First-principles data

At the EAM (force field) level, TaW<sub>3</sub> (Immm) (remark: without LO-TO splitting) shows a highest Γ-point phonon frequency of 219 1/cm.
At the EAM (force field) level, AgAuZr<sub>2</sub> (P4/mmm) (remark: without LO-TO splitting) shows a highest Γ-point phonon frequency of 173 1/cm.
According to PET-MAD-S 1.6 (machine-learned potential), CdSn3Se4 (P4/mmm) (remark: without LO-TO splitting) has a highest Γ-point phonon frequency of 148 1/cm.
According to PBEsol, BiIn<sub>3</sub>Te<sub>4</sub> (I4/mmm) (remark: without LO-TO splitting) has a highest Γ-point phonon frequency of 107 1/cm.
According to PBEsol, Pt<sub>7</sub>V (I4/mmm) (remark: without LO-TO splitting) has a highest Γ-point phonon frequency of 216 1/cm.
At the PBEsol level, CdSe<sub>2</sub>Te<sub>2</sub>Zn<sub>3</sub> (P3m1) (remark: without LO-TO splitting) shows a highest Γ-point phonon frequency of 222 1/cm.
At the PBEsol level, Al<sub>3</sub>In<sub>2</sub>PdY<sub>3</sub> (P-62m) (remark: without LO-TO splitting) shows a highest Γ-point phonon frequency of 314 1/cm.
At the PBEsol level, Hg<sub>2</sub>Te<sub>3</sub>Zn (I-4m2) (remark: without LO-TO splitting) shows a highest Γ-point phonon frequency of 171 1/cm.
At the SevenNet-0 (machine-learned potential) level, RuV<sub>5</sub>W<sub>4</sub> (P4/mmm) (remark: without LO-TO splitting) shows a highest Γ-point phonon frequency of 251 1/cm.
According to PET-OMat-S (machine-learned potential), Au<sub>2</sub>Ge<sub>4</sub>Y<sub>3</sub> (C2/m) (remark: without LO-TO splitting) has a highest Γ-point phonon frequency of 236 1/cm.
According to MACE-MPA-0 (machine-learned potential), NbRu3Ge2 (P4/mmm) (remark: without LO-TO splitting) has a highest Γ-point phonon frequency of 226 1/cm.
According to PBEsol, Y6CoCu5 (Immm) (remark: without LO-TO splitting) has a highest Γ-point phonon frequency of 178 1/cm.
At the PET-OMAD-S (machine-learned potential) level, Al<sub>3</sub>Ca<sub>2</sub>Pd (P6<sub>3</sub>/mmc) (remark: without LO-TO splitting) shows a highest Γ-point phonon frequency of 345 1/cm.
According to PET-OMAD-S (machine-learned potential), Ge<sub>2</sub>LaPdSi (I4mm) (remark: without LO-TO splitting) has a highest Γ-point phonon frequency of 357 1/cm.
At the PBEsol level, BiInMgSn (P4mm) (remark: without LO-TO splitting) shows a highest Γ-point phonon frequency of 184 1/cm.
According to PBEsol, IrLaPRhSn (P4/nmm) (remark: without LO-TO splitting) has a highest Γ-point phonon frequency of 449 1/cm.
According to SevenNet-0 (machine-learned potential), YHfN2 (R-3m) (remark: without LO-TO splitting) has a highest Γ-point phonon frequency of 456 1/cm.
According to PBEsol, Cl<sub>6</sub>MgRbRh (P312) (remark: without LO-TO splitting) has a highest Γ-point phonon frequency of 340 1/cm.
At the MACE-MPA-0 (machine-learned potential) level, Ag<sub>6</sub>Ba<sub>2</sub>La (P6/mmm) (remark: without LO-TO splitting) shows a highest Γ-point phonon frequency of 139 1/cm.
At the MACE-MPA-0 (machine-learned potential) level, Fe<sub>2</sub>Ni<sub>5</sub> (R-3m) (remark: without LO-TO splitting) shows a highest Γ-point phonon frequency of 279 1/cm.
At the PBEsol level, Ag<sub>2</sub>GeSr<sub>2</sub> (C2/c) (remark: without LO-TO splitting) shows a highest Γ-point phonon frequency of 151 1/cm.
At the PET-MAD-S 1.6 (machine-learned potential) level, Ca2MgWN4 (Pmn21) (remark: without LO-TO splitting) shows a highest Γ-point phonon frequency of 887 1/cm.
According to SevenNet-l3i5+D3(BJ) (machine-learned potential), Sb<sub>2</sub>SeTe<sub>2</sub> (C2/m) (remark: without LO-TO splitting) has a highest Γ-point phonon frequency of 184 1/cm. Experiment gives Sb2SeTe2 (rhombohedral tetradymite-type, R-3m) a highest zone-centre phonon of 168 cm⁻¹ (300 K, polarised micro-Raman).
According to PBEsol, Ga<sub>2</sub>Ir<sub>2</sub>MgSc (P-3m1) (remark: without LO-TO splitting) has a highest Γ-point phonon frequency of 367 1/cm.